At the HSE06 level, hexagonal CsMgCl3 shows a calculated maximum bandgap in the neighbourhood of the Fermi energy of 6.477 eV and a calculated ε(lowest unoccupied) − ε(highest occupied) of 6.477 eV. Measurements on CsMgCl3 (P63/mmc) find a band gap of 8.5 eV.

According to HSE06, zincite (ZnO) has a calculated maximum bandgap in the neighbourhood of the Fermi energy of 2.436 eV and a calculated ε(lowest unoccupied) − ε(highest occupied) of 2.436 eV. In the lab, ZnO (P63mc) shows a band gap of 3.3 eV (298 K).

At the HSE06@PBE level, orthorhombic Ag2S (Cmcm) (under -2.4% of biaxial strain in the (001) plane) shows a calculated maximum bandgap in the neighbourhood of the Fermi energy of 2.292 eV and a calculated ε(lowest unoccupied) − ε(highest occupied) of 2.292 eV. In the lab, unstrained Ag2S (P21/c) shows a band gap of 1.0 eV (300 K).

At the GFN1-xTB (tight binding) level, monoclinic B6P5N (Cm) shows a calculated maximum bandgap in the neighbourhood of the Fermi energy of 1.931 eV and a calculated ε(lowest unoccupied) − ε(highest occupied) of 1.931 eV.

At the HSE06@PBE level, a neutral Pb-on-Cd antisite (next to 6 Te) in Pb3Cd2S3Te2 (Cm) (30-atom cell) shows a calculated maximum bandgap in the neighbourhood of the Fermi energy of 1.153 eV and a calculated ε(lowest unoccupied) − ε(highest occupied) of 1.153 eV.

According to HSEsol, alpha-Si3N4 has a calculated maximum bandgap in the neighbourhood of the Fermi energy of 6.014 eV and a calculated ε(lowest unoccupied) − ε(highest occupied) of 6.014 eV. In experiments on it, the optical gap is 5.6 eV (powder, diffuse reflectance edge).

According to PBE, tetragonal KAuF4 (I4/mcm) has a calculated maximum bandgap in the neighbourhood of the Fermi energy of 2.349 eV and a calculated ε(lowest unoccupied) − ε(highest occupied) of 2.349 eV.

According to PBE, Ge substituting for Sb (4-fold site) in β-SbO2 (C2/c) (1 in 12) (remark: doubtful) has a calculated maximum bandgap in the neighbourhood of the Fermi energy of 0.942 eV. As measured, undoped SbO2 (phase not stated) has an optical gap of 2.95 eV (UV spectroscopy).

According to LDA, tetragonal Cu2AgTaSe4 (P-42m) has a calculated maximum bandgap in the neighbourhood of the Fermi energy of 1.496 eV and a calculated ε(lowest unoccupied) − ε(highest occupied) of 1.496 eV.

At the HSE03 level, Se substituting for I (site 3 of 6) in 6H-CdI2 (P3m1) (16.7% Se) shows a calculated maximum bandgap in the neighbourhood of the Fermi energy of 1.926 eV, a calculated ε(lowest unoccupied) − ε(highest occupied) of 0.000 eV, a total spin magnetic moment of the cell of 1 μ_B and a largest on-site spin moment of 0.460 μ_B. In experiments on undoped CdI2 (phase not stated), the band gap is 3.1 eV (bulk).

According to LDA, CuPt-ordered InGaP2 (R3m) has a calculated maximum bandgap in the neighbourhood of the Fermi energy of 0.532 eV and a calculated ε(lowest unoccupied) − ε(highest occupied) of 0.532 eV. As measured, InGaP2 (R3m) has a band gap of 1.85 eV (CuPt-ordered, 298 K, ordered alloy, smallest gap observed).

According to r2SCAN, monoclinic Li2CoTiO4 (C2/m) (remark: doubtful) has a calculated maximum bandgap in the neighbourhood of the Fermi energy of 0.687 eV.